First-principles data

RbBiS<sub>2</sub> in #166
functional: PBEsol
density: 5.312 g/cm3
average distance from each atom to its closest neighbor: 2.950 angstrom
lattice parameter along the a axis: 4.120 angstrom
c: 22.88 angstrom
average of the 6 shortest interatomic distances from the Bi site: 2.840 angstrom

Sr<sub>2</sub>BiTaO<sub>6</sub> in #38, on the lattice of Ba2BiTaO6
functional: rSCAN
calculated bandgap: 1.70 eV

Ga<sub>4</sub>Al<sub>3</sub>Sb<sub>3</sub>As<sub>4</sub> in #44
functional: SevenNet-0 (machine-learned potential)
lowest zone-center optical phonon frequency (negative if imaginary): 32.12 cm^-1

Mo2Ir3Co3 in Pm, +0.5% uniaxial strain along [100]
functional: r2SCAN
distance from Ir to its farthest first-shell neighbor: 2.780 angstrom
average Poisson strain: -0.131 %

Ga<sub>7</sub>P<sub>2</sub>As<sub>2</sub>Sb<sub>3</sub> in #160, on the lattice of In7P2As2Sb3
functional: r2SCAN
average distance from each atom to its closest neighbor: 2.626 angstrom
average of the 4 shortest interatomic distances from the Ga site: 2.707 angstrom

AgAuIn<sub>4</sub> in #40
functional: PBEsol
V/N: 22.3 Å³ per atom

KHBr<sub>2</sub> in #140, +1.5% shear strain between [001] and [100]
functional: HSE06
calculated bandgap: 5.55 eV

CdS (cadmium sulfide) in #160, +3% uniaxial strain along [1-100], other dimensions held
functional: HSE06
calculated min. direct gap: 2.088 eV
strain-induced change in total energy: 5.109 meV per atom
uniaxial stress σ (positive in tension): 2.482 GPa
lab value: unstrained CdS (P63mc): band gap 2.42 eV (bulk)

Bi<sub>2</sub>S<sub>3</sub>O<sub>10</sub> in #15, on the lattice of Bi2Se3O10
functional: PBEsol
electron effective mass: 1.82 m_0

Hf<sub>4</sub>ZnGaN<sub>2</sub> in #187, +3% uniaxial strain along [11-20]
functional: PET-OMAD-S (machine-learned potential)
V/N: 15.3 Å³ per atom

scheelite-type potassium pertechnetate in #88, +1.6% biaxial strain in the (001) plane
functional: PBEsol
static k value: 6.0

Sn<sub>3</sub>Te<sub>4</sub> in #166, +0.75% biaxial strain in the (0001) plane
functional: LAK
density of states N(E) averaged over approximately E<sub>F</sub> ± 0.2 eV: 0.200 states/eV per atom

ordered Mg<sub>0.5</sub>Cd<sub>0.5</sub>H<sub>2</sub>F<sub>4</sub> in #22
functional: SevenNet-0+D3(BJ) (machine-learned potential)
V/N: 9.3 Å³ per atom

ordered AgCNTe<sub>0.75</sub>S<sub>0.25</sub> in #6, +3% biaxial strain in the (001) plane
functional: r2SCAN
remark: doubtful
absorption index k at 589 nm: 0.031

ScAuLiAl in F-43m
functional: BEEF-vdW
lowest zone-center optical phonon frequency (negative if imaginary): 170.4 cm^-1

Cd3Zn5S4Se4 in P3m1
functional: PBEsol
V/N: 22.7 Å³ per atom

VTaS<sub>4</sub> in #13
functional: PBEsol
remark: without LO-TO splitting
maximum zone-center phonon frequency (no LO-TO splitting): 434 cm^-1

Zn<sub>3</sub>Ga<sub>3</sub>Si<sub>2</sub>TaO<sub>14</sub> in #150, on the lattice of Zn3Al3Si2TaO14
functional: HSE06
calculated bandgap: 4.80 eV

hcp Fe in P63/mmc, +3% uniaxial strain along [1-100], other dimensions held
functional: HSE06
density of states N(E) averaged over approximately E<sub>F</sub> ± 0.2 eV: 0.847 states/eV per atom
avg. Fermi velocity v<sub>F</sub>: 5.008 10⁵ m/s
strain-induced change in total energy: 16.85 meV per atom
uniaxial stress σ (positive in tension): 17.63 GPa

ordered InSb<sub>0.5</sub>As<sub>0.5</sub> in #115
functional: LDA
ΔH<sub>f</sub>: -0.14 eV/atom

Pd3Te2 in Cmcm
functional: BEEF-vdW
V/N: 20.7 Å³ per atom

BaCu<sub>3</sub>O<sub>4</sub> in #65, -2.25% uniaxial strain along [100]
functional: PBEsol
density of states N(E) averaged over approximately E<sub>F</sub> ± 0.2 eV: 0.334 states/eV per atom
spin polarization P close to the Fermi level: 3.15 %
uniaxial stress σ (positive in tension): -4.560 GPa

KCNS in #57, +3% uniaxial strain along [100]
functional: LDA
V/N: 18.7 Å³ per atom
lab value: unstrained KCNS (Pbcm): volume 20.93 Å³/atom (diffraction)

FeSn<sub>5</sub> in #140
functional: PBEsol
lowest zone-center optical phonon frequency (negative if imaginary): 39.29 cm^-1